Formula & Symmetry & Case & Functional & Remark & Atomic volume [Å³ per atom] & measured \\
\hline
SnZrYC & P6_3mc & - & SOGGA & - & 19.2 & - \\
Bi2Mg4O & I4/mmm & - & DFT (LDA) & - & 19.5 & - \\
chalcopyrite CdGeAs2 & - & -3% uniaxial strain along [110] & GAM & - & 27.2 & - \\
VZr5C6 & P-3m1 & - & PET-OMat-S (machine-learned potential) & - & 12.3 & - \\
HfRuI6 & P-31m & - & HSE06+D3 & - & 37.9 & - \\
SnCoLiNaO4 & P2/m & - & DFT (r2SCAN) & - & 10.8 & - \\
Nb2PbO6 & C2/m & -3% biaxial strain in the (001) plane & r2SCAN+rVV10 & - & 14.2 & unstrained Nb2PbO6 (R3m): volume 13.62 Å³/atom (diffraction) \\
Y2Cl2I3Br & P1 & - & PET-OMat-S+D3(BJ) (machine-learned potential) & - & 37.9 & - \\
SrZnSb & C2/m & - & r2SCAN+SOC & - & 29.6 & - \\
ordered SnTe0.5S1.5 & R-3m & - & B1WC & - & 25.3 & - \\
PdMoSe4 & P2_1/c & - & SevenNet-l3i5 (machine-learned potential) & - & 20.3 & - \\
gray antimony (Sb) & - & +0.5% biaxial strain in the (11-20) plane & hybrid DFT (HSE06) & - & 31.4 & unstrained Sb (R-3m): volume 30.21 Å³/atom (299 K, diffraction) \\
Pd3Cu5 & Cmmm & +1.6% uniaxial strain along [001] & HSEsol & doubtful: it relaxed to a cell whose proportions differ from the given one's by over 8% & 12.7 & - \\
ZrLaSbO6 & P312 & - & DFT (LDA) & - & 14.1 & - \\
LiC2N2Br & C2/m & - & DFT (r2SCAN) & - & 16.1 & - \\
Al3N2P & Imm2 & +0.8% biaxial strain in the (001) plane & DFT (PBEsol) & - & 13.2 & - \\
Ru2MoHf3 & P4/mmm & - & rMS-RPBEl & - & 17.1 & - \\
Pb3CdTe4 & Pmm2 & - & DFT (r2SCAN) & - & 33.9 & - \\
MgCN2 & R-3m & - & PET-MAD-S 1.6 (machine-learned potential) & - & 10.9 & - \\
HfNa2BrI5 & I4mm & - & r2SCAN+SOC & - & 45.6 & - \\
InBN2 & P-4m2 & +3% uniaxial strain along [001] & MS2 & - & 10.0 & - \\
InRu2Ta & P4/mmm & - & MACE-MPA-0 (machine-learned potential) & - & 16.4 & - \\
AlCd2Ca3 & P4/mmm & - & PET-MAD-S 1.6 (machine-learned potential) & - & 27.0 & - \\
AgLaOSe & P4/nmm & +2% uniaxial strain along [001] & PBEsol+D3 & - & 19.1 & - \\